Computed values

A neutral Zr-on-In antisite in ZrTiPdIn (P4mm) (32 atoms per supercell) was studied in r2SCAN meta-GGA, where its mean outward relaxation of the nearest neighbours around the defect equals -0.010 Å and its maximum host-atom displacement Δr_max equals 0.162 Å.

Within r2SCAN meta-GGA, a Cl atom occupying a B lattice site in YRh3B2 (P6/mmm) (1 of 12 replaced) (remark: doubtful: the result may have an error that comes from the set-up or the analysis) is found to have a mean dopant-site bond length (CN = 6) of 2.610 Å.

A neutral Sr vacancy defect in double perovskite Sr2LuNbO6 (40 atoms per supercell) was studied in DFT (PBEsol), where its calculated widest gap in the density of states around EF equals 3.300 eV and its calculated energy separation between the highest filled and lowest empty states equals 0.000 eV.

A Ga atom occupying an Al lattice site in Zr5Al3N (P6_3/mcm) (1 of 12 replaced) was studied in r2SCAN-L, where its average DOS within approximately ±0.4 eV of the Fermi level equals 0.696 states/eV per atom.

Within DFT-LDA, a neutral Ga-on-V antisite (site 1 of 4) in V8GaC4 (P-1) (26-atom cell, from the pure elements) (remark: doubtful: it includes the strain energy of another functional's geometry) is found to have a defect formation enthalpy ΔHf of 2.46 eV.

A 2D form of GeSiS3 (P2_1/c) (2L) was studied in HSE06 hybrid DFT, where its calculated direct band gap equals 3.074 eV.

Within r2SCAN+D3(BJ)-ATM, a neutral Zr-on-vanadium antisite in Zr3V2C5 (C2/m) (30-atom simulation cell, with respect to the elemental phases) (remark: doubtful: it includes the strain energy of another functional's geometry) is found to have a defect formation enthalpy ΔHf of -1.25 eV.

Within CHGNet 0.3.0 (machine-learned potential), LuVO3 perovskite is found to have a mean atomic volume of 11.2 Å³ per atom.

A neutral Sc vacancy defect (12-fold site) in Sc8Se (P-62m) (27-atom host supercell, Se-rich regime) was studied in DFT-LDA (remark: doubtful: it includes the strain energy of another functional's geometry), where its defect formation enthalpy ΔHf equals 1.73 eV.

Within r2SCAN meta-GGA, a (110) film of VFe2Pt3 (about 8 Å thick ({110} on the underlying tetragonal axes), with Os for the outermost Fe) (remark: doubtful) is found to have a workfunction of 5.06 eV.

Within DFT (PBEsol), a neutral Sn vacancy (8-fold site) in Pt3Sn2 (Cmcm) (30-atom cell, Pt-rich) is found to have a defect formation enthalpy ΔHf of 1.57 eV.

Within HSE06 hybrid DFT, a Co atom occupying a Cu lattice site in CuInSiTe4 (I-4) (1 of 5 replaced) is found to have a total spin moment per cell of 4 μ_B and a largest atomic spin magnetic moment of 2.472 μ_B.

A neutral Te self-interstitial in La2PTe (R3m) (28 atoms per supercell) was studied in TM, where its average DOS within approximately ±0.4 eV of the Fermi level equals 0.433 states/eV per atom.

PtTeSe4 (P-1) was studied in HSE06+D3(BJ), where its calculated E_gap equals 0.00 eV.

Within DFT (PBEsol), a neutral Si-on-Sc antisite in Sc2Pt4AlSi3 (P-4m2) (40-atom simulation cell, with respect to the elemental phases) is found to have a defect formation enthalpy ΔHf of 3.74 eV.

Within HSE06 hybrid DFT, the (110) surface plane of Cs3BAs2 (C2/c) (film thickness 6.7 Å) is found to have an E_surf of 0.16 J/m².

A neutral Se vacancy defect (site 6 of 7) in W3MoSSe7 (Pm) (24 atoms per supercell) was studied in r2SCAN+rVV10, where its calculated widest gap in the density of states around EF equals 0.234 eV and its calculated energy separation between the highest filled and lowest empty states equals 0.234 eV.

A neutral Cs vacancy defect in Cs2PdH2 (Pnnm) (30-atom simulation cell, with respect to the elemental phases) was studied in HSE06 hybrid DFT (remark: doubtful: it includes the strain energy of another functional's geometry), where its defect formation enthalpy ΔHf equals 2.68 eV.

The (010) surface of Ge3O4 (Pbam) (16.7 Å film) was studied in DFT-LDA, where its VBM depth below vacuum equals 6.02 eV.

An In atom occupying a Mg lattice site (site 2 of 3) in Mg7Sb (P-6m2) (1 of 42 replaced) was studied in DFT (PBEsol) (remark: doubtful), where its substitution energy E_sub equals -0.31 eV.

Ba substituting for Fr in FrK2F3 (P-3m1) (1 in 9) was studied in HSE06 hybrid DFT, where its largest atomic spin magnetic moment equals 0.014 μ_B.

A 2D form of InSiTe3 (P-31m) (2L) was studied in rev-vdW-DF2, where its electron affinity (EA) equals 4.76 eV.

A Cu atom occupying a Pt lattice site (site 1 of 3) in Sr2Pt4Zn3Ga (C222) (1 of 12 replaced) was studied in HSE06 hybrid DFT, where its average DOS within approximately ±0.4 eV of the Fermi level equals 0.314 states/eV per atom.

Within rVV10, a sheet of SiBiTe3 (R-3) (2 layers) is found to have a calculated direct band gap of 1.076 eV. In the lab, bulk SiBiTe3 (R-3) shows a band gap of 0.25 eV (infrared absorption edge).

Ta4CoSi (P4/mcc) was studied in SevenNet-l3i5 (machine-learned potential), where its bulk modulus B equals 192 GPa.

The (100) surface of Cs3VO2S2 (Imm2) (16.3 Å film) was studied in DFT (PBEsol), where its mean nearest-neighbor separation equals 2.251 Å, its z_max − z_min of the slab's atomic positions equals 14.06 Å and its shortest nearest-neighbor distance equals 1.661 Å.

Within DFT (PBEsol), a Sb atom occupying a Si lattice site in Mn2CoSi (Pmmm) (1 of 8 replaced) is found to have an average DOS within approximately ±0.4 eV of the Fermi level of 0.700 states/eV per atom, a spin polarization near the Fermi level of 59.61 %, a total spin moment per cell of 24.92 μ_B and a largest atomic spin magnetic moment of 2.680 μ_B.

Within PET-OMat-S (machine-learned potential), the (110) surface plane of MgY2Ag (P4/mmm) (film thickness 7.8 Å) is found to have an E_surf of 0.88 J/m².

Within HSEsol, an Al atom occupying a Zn lattice site in PtAu2Zn (P4mm) (1 of 8 replaced) is found to have an average DOS within approximately ±0.4 eV of the Fermi level of 0.245 states/eV per atom.

Within DFT-LDA, the (101) surface of Zr4AuGe (P4/mcc) (4.2 Å film) (remark: doubtful: it includes the strain energy of another functional's geometry) is found to have an E_surf of 2.00 J/m².

Within r2SCAN+D3(BJ), TiPtSTe3 (P3m1) is found to have an average DOS within approximately ±0.4 eV of the Fermi level of 0.530 states/eV per atom, a spin polarization near the Fermi level of 27.93 % and a largest atomic spin magnetic moment of 0.216 μ_B.

Within DFT (PBEsol), Sc7Rh2Se2 (Imm2) is found to have a lowest optical phonon frequency at Γ (imaginary shown as negative) of 72.65 cm-1.